Computed values

| Crystal | Space group | Case | Theory | Remark | Theoretical bandgap energy [eV] | experimental value |
|---|---|---|---|---|---|---|
| InAlN2 | R-3m, rhombohedral | - | HSE06 | - | 3.12 | Al0.5In0.5N (alloy, wurtzite, P63mc): optical gap 2.56 eV (film, sputtered on sapphire, degenerate n-type 10^20-10^21 cm-3, Burstein-Moss shifted) |
| Al3PAs2 | I-4m2 | - | GW (G₀W₀@PBE) | - | 2.07 | - |
| WS2 | - | sheet | optB88-vdW | - | 1.82 | - |
| V3Mn3Sn2 | P-6m2 | +1.6% biaxial strain in the (0001) plane, other dimensions held | PBEsol | - | 0.00 | - |
| Al2PAs | R3m, rhombohedral | biaxially strained by +3% in the (0001) plane | PBEsol | - | 1.21 | - |
| cubic boron arsenide | - | biaxially strained by -1.6% in the (001) plane | HSE06@PBE | - | 1.65 | unstrained BAs (zincblende, F-43m): band gap 1.83 eV (single crystal, UV-Vis transmission) |
| WMoS4 | - | freestanding sheet, ΔL/L0 = +6% along the in-plane direction orthogonal to a shortest lattice vector, other dimensions clamped | HSE06@PBE | - | 1.79 | - |
| KLaNb2O6 | P4/mmm | - | PBEsol | - | 0.00 | - |
| Zr2PtAg | P4/mmm, tetragonal | - | r²SCAN | - | 0.00 | - |
| t-tellurium | - | - | PBEsol | - | 0.00 | band gap 0.33 eV |
| NaLiNb2O6 | R3 | +0.75% shear strain between [0001] and [11-20] | PBE | - | 3.13 | - |
| Li6SiMoO8 | Pm | - | HSE06@PBE | - | 4.65 | - |
| W3ZrSi5 | Cm, monoclinic | - | PBEsol | - | 0.00 | - |
| BiCuSeO | P4/nmm, tetragonal | biaxially strained by -2% in the (110) plane | LDA | - | 0.21 | unstrained BiCuSeO (ZrSiCuAs type, P4/nmm): band gap 0.8 eV (approximate) |
| alpha-silicon nitride | - | - | GFN1-xTB (tight binding) | - | 4.78 | optical gap 5.6 eV (powder, diffuse reflectance edge) |
| orthorhombic InS | Pnnm | - | PW91 | doubtful: the k-points may have missed a band edge, or a crossing of bands | 0.83 | band gap 2.07 eV (β, orthorhombic, indirect) |
| Mg2SSe | P-4m2 | +1% uniaxial strain along [110] | PBE0@PBE | - | 4.48 | - |
| GeSi3O8 | C2/m | - | LDA | - | 3.80 | - |
| ScRh3C | Pm-3m, cubic | - | HSE06 | - | 0.00 | - |
| BaSr2Ti3O9 | P4/mmm | -1.6% biaxial strain in the (001) plane | PBEsol | - | 1.83 | - |
| rutile hafnium dioxide | P42/mnm, tetragonal | - | LDA | - | 3.64 | HfO2 (amorphous): band gap 5.7 eV (electron energy loss spectroscopy) |
| EuCd2PSb | P3m1, trigonal | - | r²SCAN | - | 0.00 | - |
| Mn4SeTe3 | P4mm, tetragonal | biaxially strained by +1% in the (001) plane | LDA | - | 0.27 | - |
| Li4ClI3 | Cm | at 0.5 GPa | HSE06@PBE | - | 5.16 | - |
| RuFeS4 | P2/m, monoclinic | +1.5% biaxial (010) strain at constant perpendicular cell length | HSE06 | - | 1.81 | - |
| Ru2PtNiGe4 | Pm | +0.8% biaxial strain in the (001) plane | AM05 | - | 0.00 | - |
| ZnHgSTe | P4/mmm, tetragonal | - | PBEsol | - | 0.00 | - |
| PbAl2HfO6 | I-42m, tetragonal | P = 10 GPa | PBEsol | - | 2.08 | - |
| sulphur (S) | P3221, trigonal | P = 4.5 GPa | SCAN | - | 1.29 | S (Fddd) at ambient pressure: band gap 2.5 eV |
| HfZr3Mo2N6 | P-3m1, trigonal | - | HSEsol | - | 0.00 | - |
| AlInGa4P4As2 | Cm, monoclinic | biaxially strained by +2% in the (100) plane | PBE+D4 | - | 0.88 | - |
| 3R-molybdenum diselenide | - | - | GW (G₀W₀@PBE) | - | 1.04 | MoSe2 (3-layer polytype, R3m): optical gap 1.51 eV (nanostructure, 2 layers, photoluminescence) |